K$_2$NiCl$_4$ in P4/mmm (on the lattice of K2PtCl4) was studied in HSEsol, where its computed band gap E$_g$ equals 3.37 eV.

Within DFT-HSE06, ordered GaP$_{0.75}$Sb$_{0.25}$ in I$\bar{4}$2m (on the lattice of In4P3Sb) is found to have a computed band gap E$_g$ of 0.19 eV.

Within AM05, Co$_2$PtNi in I4/mmm (-3% biaxial strain in the (100) plane, other dimensions held) is found to have a computed band gap E$_g$ of 0.00 eV.

In$_2$N in R$\bar{3}$m (on the lattice of Sc2N) was studied in HSEsol, where its computed band gap E$_g$ equals 0.00 eV.

Within DFT-r2SCAN, ordered Cd$_{0.75}$Zn$_{0.25}$Te in Cm is found to have a computed band gap E$_g$ of 1.23 eV.

Within DFT-HSE06, SrGaB$_2$S$_6$ in R$\bar{3}$ is found to have a computed band gap E$_g$ of 0.00 eV.

Hf$_6$C in P$\bar{3}$1m was studied in DFT-PBEsol, where its computed band gap E$_g$ equals 0.00 eV.

Sr$_2$SH$_2$ in I4/mmm (on the lattice of Ba2SH2) was studied in DFT-HSE06, where its computed band gap E$_g$ equals 3.08 eV.

Ruddlesden-Popper Sr2TiO4 in I4/mmm (+1.5% biaxial strain in the (110) plane, other dimensions held) was studied in DSH, where its computed band gap E$_g$ equals 4.64 eV. In experiments on unstrained Sr2TiO4 (I4/mmm), the band gap is 3.52 eV (powder, 295 K, diffuse reflectance).

Within PBEsol+DMFT, HfV2C2 in R-3m is found to have a computed band gap E$_g$ of 0.00 eV.

GeSe$_2$O$_6$ in P2$_1$/c (-0.5% biaxial strain in the (100) plane) was studied in PBEsol0, where its computed band gap E$_g$ equals 6.54 eV. In experiments on unstrained GeSe2O6 (P21/c), the band gap is 5.27 eV (powder, optical diffuse reflectance).

Na2PtI2Br4 in P-1 was studied in DFT (LDA), where its computed band gap E$_g$ equals 1.08 eV.